DFT results

According to HSE06, rhombohedral SnIn₂PbO₆ (R-3) (P = 1.5 GPa) has a theoretical minimum direct band gap of 3.125 eV.
At the PBEsol level, orthorhombic Sn₃Cu₂AuPd₆ (Pmmm) shows an E_f of -0.39 eV/atom.
At the PBEsol level, monoclinic Nb₂Se₃ (P2₁/m) ((100)-plane biaxial strain: +3.6%) shows an average DOS within approximately ±0.2 eV of the Fermi level of 0.537 states/eV per atom, a strain-induced change in total energy of 22.18 meV/atom and an average in-plane stress (tensile positive) of 4.784 GPa.
At the PBEsol level, titanite-type CaGe2O5 (C2/c) (at 12 GPa) shows an E_onset (α = 10 μm⁻¹) of 4.860 eV, an optical reflectivity at a wavelength of 589 nm of 11.54 %, a refractive index at 589 nm of 2.029, an extinction coefficient k at 589 nm of 0.000, a refractive index at 193 nm of 2.369 and an extinction coefficient k at 193 nm of 0.468.
At the r²SCAN level, tetragonal TaScSr₂O₆ (P4/mmm) (+1.5% strain along [001], no Poisson relaxation) shows a mean distance to the closest neighbouring atom of 2.144 Å, a minimum distance from Ta to its nearest neighbors of 1.958 Å and a maximum distance from Ta to its first-shell neighbors of 2.023 Å.
At the PBEsol level, CoPd (R-3m) (at 9 GPa) shows an average DOS within approximately ±0.2 eV of the Fermi level of 1.030 states/eV per atom, a mean magnitude of the group velocity on the Fermi surface of 3.718 10⁵ m/s, a spin polarisation near the Fermi level of -72.60 % and a highest spin moment of any atom of 1.827 μ_B. In the lab, CoPd (phase not stated) at ambient pressure shows an ordered moment of 2 μB (for Co, neutron diffraction).
According to HSE06, orthorhombic PtTaSi (Pnma) has a V/N of 15.0 Å^3/atom.
At the SevenNet-0 (machine-learned potential) level, tetragonal Mg₃Co₂Mn (P4/mmm) (in the MnCo₂Tl₃ lattice) shows a Hill shear modulus of 19.34 GPa, a Young's modulus (Voigt–Reuss–Hill average) of 44.16 GPa, a C11 of 24.64 GPa, a C12 of 10.26 GPa, a C13 of 21.40 GPa and a C33 of 61.59 GPa.
According to AM05, tetragonal CdB₂Te₄ (I422) (in the PbB₂Te₄ lattice) has an average DOS within approximately ±0.2 eV of the Fermi level of 0.131 states/eV per atom.
At the CAM-B3LYP level, orthorhombic CdCu₂GeS₄ ((010)-plane biaxial strain: +1%) shows a theoretical VBM–CBM gap of 4.51 eV. Measurements on unstrained CdCu2GeS4 (orthorhombic wurtzite-like, Pmn21) find a band gap of 2.05 eV (quoted from earlier experiment).
At the HSE06+D3 level, monoclinic C₆H₈N₈O₈ (C2/m) (P = 4.5 GPa) shows a theoretical minimum direct band gap of 1.881 eV and a hole effective mass (harmonic mean over directions) of 0.968 m_e.
According to rev-vdW-DF2, rhombohedral Sc₂S₂Se (R-3m) has an E_f of -1.91 eV/atom.